Calculated properties

formula & symmetry & system & method & remark & result & lab value \\
\hline
tetragonal InKRb2F6 & - & - & DFT (r2SCAN) & without LO-TO splitting & highest zone-center phonon frequency 499 cm⁻¹ & InKRb2F6 (Fm-3m): highest zone-centre phonon 507 cm⁻¹ (Raman scattering) \\
Mo2AlSi3 & P4mm & - & DFT (r2SCAN) & - & volume 13.8 Å³ per atom & - \\
HgTl3Bi intermetallic & No. 44 & - & r2SCAN+rVV10 & - & density 11.67 g/cm³; energy above competing phases 17 meV/atom; cohesive energy 2.09 eV/atom; states at Fermi level 0.35 per eV per atom & - \\
MnGe3Te4 & No. 6 & - & r2SCAN+rVV10 & - & density-of-states mass of the electrons 0.28 mₑ; electron mass in the lightest direction 0.16 mₑ; electron mass in the heaviest direction 0.36 mₑ; electrons' distance to the next band at their edge 0.38 eV; density-of-states mass of the holes 0.42 mₑ; hole mass in the lightest direction 0.14 mₑ & - \\
TlSbS2 & No. 146 & - & r2SCAN+rVV10 & - & density 6.15 g/cm³; energy above competing phases 36 meV/atom; cohesive energy 3.21 eV/atom & TlSbS2 (weissbergite, P-1): density 5.79 g/cm³ \\
lithium platinum beryllium boride (Li4Pt4BeB) & No. 83 & - & DFT (r2SCAN) & - & density 10.01 g/cm³; energy above competing phases 17 meV/atom; cohesive energy 4.54 eV/atom; states at Fermi level 0.10 per eV per atom & - \\
lanthanum osmium nitride (La2OsN4) & No. 139 & - & DFT (r2SCAN) & - & resistivity at 300 K 36.2 μΩ cm & - \\
Hg5O & R-3m & no spin & r2SCAN+rVV10 & - & density 13.27 g/cm³; cohesive energy 1.16 eV/atom; states at Fermi level 0.29 per eV per atom & - \\